Calculated properties

When SnPt2S2Te3Se in Cm is calculated with rMS-RPBEl, the average DOS within approximately ±0.4 eV of the Fermi level is 0.209 states/eV per atom.
We ran r2SCAN on VSn in I4/mmm and found that its average DOS within approximately ±0.4 eV of the Fermi level is 0.694 states/eV per atom.
When Nb6C2ON3 in Cm (+2.4% biaxial strain in the (001) plane) is calculated with LDA, the average DOS within approximately ±0.4 eV of the Fermi level is 0.167 states/eV per atom.
We ran PBEsol on CaSn2Ge2 in C2/m and found that its average DOS within approximately ±0.4 eV of the Fermi level is 0.304 states/eV per atom and its maximum phonon frequency at Γ (simulation cell) is 173.4 cm⁻¹.
We ran GFN1-xTB (tight binding) on Nb3MoS8 in R3m (remark: doubtful: it relaxed to a cell whose proportions differ from the given one's by over 8%) and found that its average DOS within approximately ±0.4 eV of the Fermi level is 0.797 states/eV per atom.
When Ti3C2Ge in P63/mmc is calculated with r2SCAN+SOC, the average DOS within approximately ±0.4 eV of the Fermi level is 0.310 states/eV per atom.
When Ge4Te7Se in P3m1 is calculated with PBEsol, the average DOS within approximately ±0.4 eV of the Fermi level is 0.566 states/eV per atom and the maximum phonon frequency at Γ (simulation cell) is 173.8 cm⁻¹.
We ran HSE06 on CrMo2Os6Si3 in Immm and found that its average DOS within approximately ±0.4 eV of the Fermi level is 0.577 states/eV per atom.
When HfInN2 in P4/mmm is calculated with r2SCAN, the average DOS within approximately ±0.4 eV of the Fermi level is 0.271 states/eV per atom, the maximum phonon frequency at Γ (simulation cell) is 498.9 cm⁻¹ and the mixing enthalpy with respect to Fm-3m HfN and Fm-3m InN is 193.7 meV per atom.
When ZrNb in Imma is calculated with r2SCAN+D3(BJ), the average DOS within approximately ±0.4 eV of the Fermi level is 1.556 states/eV per atom.
We ran r2SCAN+rVV10 on Ge2S3Te in Pmn21 (on the lattice of Sn2S3Te) and found that its average DOS within approximately ±0.4 eV of the Fermi level is 0.281 states/eV per atom.
When Sc5Nb2O12 in C2/m is calculated with HSE06, the average DOS within approximately ±0.4 eV of the Fermi level is 0.049 states/eV per atom.
We ran vdW-DF-C09 on YZr4O9 in P1 (at 5 GPa) and found that its average DOS within approximately ±0.4 eV of the Fermi level is 0.293 states/eV per atom.
When NbNi in P4/nmm is calculated with LDA, the average DOS within approximately ±0.4 eV of the Fermi level is 0.740 states/eV per atom.
When Ga4AlPN3Sb in Cm is calculated with r2SCAN (remark: doubtful), the average DOS within approximately ±0.4 eV of the Fermi level is 0.086 states/eV per atom.
When AlB2-type VB2 in P6/mmm is calculated with r2SCAN, the average DOS within approximately ±0.4 eV of the Fermi level is 0.371 states/eV per atom, the Drude ħω_p (rms average over x, y and z) is 6.147 eV, the in-plane Drude plasma frequency is 5.784 eV, the Drude ħω_p (c-axis component) is 6.816 eV, the direction-averaged ρλ is 7.268 10⁻¹⁶ Ω m² and the bulk resistivity × MFP, basal plane is 7.978 10⁻¹⁶ Ω m².
When Hf2ZrTi3N6 in C2/m is calculated with HSE06, the average DOS within approximately ±0.4 eV of the Fermi level is 0.316 states/eV per atom, the maximum phonon frequency at Γ (simulation cell) is 556.4 cm⁻¹ and the mixing enthalpy with respect to R-3m HfTiN2 and R-3m ZrTiN2 is -0.559 meV per atom.
We ran LDA+SOC on monoclinic wolframite-type CuWO4 in P2/c (+3% biaxial strain in the (010) plane) (remark: not the ground state) and found that its average DOS within approximately ±0.4 eV of the Fermi level is 0.279 states/eV per atom, its largest single-site spin moment (m_max) is 0.512 μB and its maximum absolute local orbital moment is 0.046 μB. Experimentally, unstrained CuWO4 (P-1) has an ordered moment of 0.67 μB (for Cu).
We ran LAK on ZrPtPdIn in Imm2 and found that its average DOS within approximately ±0.4 eV of the Fermi level is 0.538 states/eV per atom.
When Ag3Y6Al2In in Immm is calculated with PBEsol, the average DOS within approximately ±0.4 eV of the Fermi level is 0.807 states/eV per atom, the VRH shear modulus G is 30.55 GPa, the E_Hill is 80.22 GPa, the Hill-averaged Poisson ratio is 0.313, the longitudinal wave velocity of the polycrystalline aggregate is 4.329 km s⁻¹ and the transverse sound velocity vt of the polycrystalline aggregate is 2.260 km s⁻¹.
When Nb2CN in Imm2 is calculated with HSE06, the average DOS within approximately ±0.4 eV of the Fermi level is 0.398 states/eV per atom, the maximum phonon frequency at Γ (simulation cell) is 638.5 cm⁻¹ and the mixing enthalpy with respect to P-6m2 NbN and P-6m2 NbC is -26.32 meV per atom.
We ran r2SCAN on Zr2CB in P4mm and found that its average DOS within approximately ±0.4 eV of the Fermi level is 0.361 states/eV per atom.
When InTaSe4 in P2/c (+2% uniaxial strain along [100]) is calculated with MS2, the average DOS within approximately ±0.4 eV of the Fermi level is 0.143 states/eV per atom.
We ran HSE06 on Mn4Rh4Bi3Sb in P-43m and found that its average DOS within approximately ±0.4 eV of the Fermi level is 0.523 states/eV per atom, its spin polarization around the Fermi energy is -4.57 %, its maximum phonon frequency at Γ (simulation cell) is 186.8 cm⁻¹, its largest single-site spin moment (m_max) is 4.460 μB and its mixing enthalpy with respect to F-43m MnRhSb and F-43m MnRhBi is 1.150 meV per atom.